First-principles data

compound & space group & system & measured & method & remark & result \\
\hline
MoSSe & P-6m2 & neutral sulfur-site vacancy, pure-element reservoirs, 24-atom supercell & - & optB88-vdW & doubtful: it includes the strain energy of another functional's geometry & formation energy 3.5 eV \\
LaTe3 & Cmcm & - & a = 4.405, c = 4.42 Å (on the paper's own axes), density 6.88 g/cm³ (orthorhombic (pseudotetragonal)) & PBE+D3(BJ) & - & lattice constant a 4.384 Å; lattice constant b 26.09 Å; lattice constant c 4.363 Å; density 6.946 g/cm³; mean distance to the nearest neighbour 3.162 Å; mean spacing of the layers 13.04 Å \\
CoNi2Si6 & Immm & germanium substitutional on silicon (next to 2 Co and 2 Ni), 16.7% Ge-doped & - & DFT (PBE) & - & lattice constant a 3.860 Å; lattice constant b 5.437 Å; lattice constant c 11.59 Å; mean distance from the doped site to its 4 nearest neighbours 2.396 Å; change in volume per atom 3.275 % \\
MgNb2O6 & P-421m & (1 0 0) slab, 4.8 Å slab & - & DFT (PBE) & - & surface energy 0.7 J/m2 \\
α-cristobalite SiO2 & P41212 & (0 0 1) slab, 8.6 Å slab & SiO2 (amorphous): ionisation energy 9.4 eV & DFT-LDA & - & ionization potential 8.2 eV \\
LaYO3 & P3m1 & (11-20) slab, 7.6 Å slab & - & r2SCAN meta-GGA & - & electron affinity 1.0 eV \\
ordered Hf0.5Ti0.5O2 & Pmn21 & scandium substitutional on titanium, on 1 of 4 sublattice sites & - & DFT (PBEsol) & - & net spin moment of the cell 1 μB; largest spin moment on one atom 0.125 μB \\
WC-type NbN & - & (11-20) slab, 5.9 Å slab & NbN (phase not stated): work function 3.92 eV & r2SCAN+SOC & - & work function 4.1 eV \\
YP & Fm-3m & - & - & DFT (PBEsol) & - & density of states within about 0.2 eV of the Fermi level 0.115 states/eV per atom \\
Pb2CGe & R3m & - & - & DFT (PBEsol) & - & lattice constant a 4.047 Å; lattice constant c 20.96 Å; density 8.362 g/cm³; mean distance to the nearest neighbour 2.414 Å; shortest distance between two atoms 2.283 Å \\
ordered CdS0.5Se0.5 & P3m1 & gallium substitutional on cadmium (next to 1 S and 3 Se), on 1 of 16 sublattice sites & - & DFT (PBEsol) & - & lattice constant a 4.214 Å; lattice constant c 13.76 Å; mean distance from the doped site to its 4 nearest neighbours 2.447 Å; change in volume per atom -0.178 % \\
CaPb3 & Pm-3m & - & - & PET-OMAD-S (machine-learned potential) & doubtful: the cell and its end members may not have kept one structure & energy of mixing from Ca and Pb in the Fm-3m structure -368.5 meV/atom \\
rock-salt LiCl & Fm-3m & (1 1 0) slab, 12.6 Å slab & - & rSCAN & doubtful: it includes the strain energy of another functional's geometry & surface energy 0.4 J/m2 \\
Ni2Ga3 & P-3m1 & (0001) slab, 9.8 Å slab & - & DFT (PBE) & - & mean distance to the nearest neighbour 2.446 Å; distance between the film's outermost nuclei 8.333 Å; shortest distance between two atoms 2.427 Å \\
InGaO3 & R-3 & (0001) slab, 9.5 Å slab & - & DFT (PBEsol) & - & electron affinity 4.6 eV \\
LiBGeO4 & I-4 & (100) surface, 6.8 Å film & - & r2SCAN meta-GGA & - & electron affinity 2.8 eV \\
CdSn3O4 & Amm2 & ultrathin sheet, 2L & - & DFT-LDA & - & calculated smallest direct gap 0.559 eV \\
CrFeSeTe & P3m1 & (11-20) slab, 5.8 Å slab & - & MACE-MPA-0 (machine-learned potential) & - & surface energy 0.0 J/m2 \\
TaWSi4 & C2/m & neutral silicon on the tungsten site, pure-element reservoirs, 36-atom supercell & - & DFT (PBEsol) & - & formation energy 3.7 eV \\
CsRbSnF6 & P3m1 & (11-20) slab, 12.4 Å slab & - & DFT (PBE) & doubtful: it includes the strain energy of another functional's geometry & surface energy 0.3 J/m2 \\
TaNb2C3 & P-3m1 & neutral niobium on the tantalum site, cell size N_atoms = 24 & - & DFT (PBE) & - & mean outward shift of the defect site's first shell of neighbours 0.010 Å; largest shift of a host atom 0.012 Å \\
wurtzite AlN & P63mc & neutral Al-on-N antisite, 36-atom cell & - & DFT (PBE) & - & net spin moment of the cell 2 μB; largest spin moment on one atom 0.245 μB \\
AgPS3 & C2/m & (1 1 0) slab, 17.0 Å slab & - & DFT (PBE) & - & ionization potential 5.7 eV \\
In2Ga3AlSb4As2 & Cm & - & - & r2SCAN+D4 & doubtful: it includes the strain energy of another functional's geometry & formation energy -0.2 eV/atom \\
YAl2Si2 & P-3m1 & (11-20) surface, 10.4 Å film & - & RPBE & - & work function 3.9 eV \\
HfWTe8 & P422 & - & - & DFT (PBE) & - & formation energy -0.2 eV/atom \\
YB2C2 & P4/mbm & - & shear modulus 87 GPa (polycrystal), Young's modulus 207 GPa (polycrystal) & PET-MAD-S 1.6 (machine-learned potential) & - & shear modulus (Hill average) 104.1 GPa; Young's modulus (Hill average) 261.3 GPa; elastic constant C11 451.6 GPa; elastic constant C12 212.7 GPa; elastic constant C13 71.99 GPa; elastic constant C33 193.0 GPa \\
SrCuO2 & Cmcm & (001) surface, 8.0 Å film & - & DFT (PBE) & - & ionization potential 3.9 eV \\
ordered MoS0.5Se1.5 & P3m1 & neutral selenium-site vacancy (site 2 of 3), cell size N_atoms = 24 & - & PBE+D3(BJ) & - & mean outward shift of the defect site's first shell of neighbours -0.048 Å; largest shift of a host atom 0.059 Å \\
ordered Ta0.5Nb0.5C & P-6m2 & - & - & BLYP & - & density of states within about 0.2 eV of the Fermi level 0.419 states/eV per atom; mean Fermi velocity 6.296 10⁵ m/s \\
W4Re & R-3m & - & - & DFT (PBEsol) & - & formation energy 0.0 eV/atom \\
MgSn2Ge3O6 & Pmm2 & - & - & r2SCAN+rVV10 & - & density 5.204 g/cm³; mean distance to the nearest neighbour 2.038 Å; lattice constant a 3.528 Å; lattice constant b 11.50 Å; lattice constant c 4.528 Å; mean distance from Sn to its 4 nearest neighbours 2.200 Å \\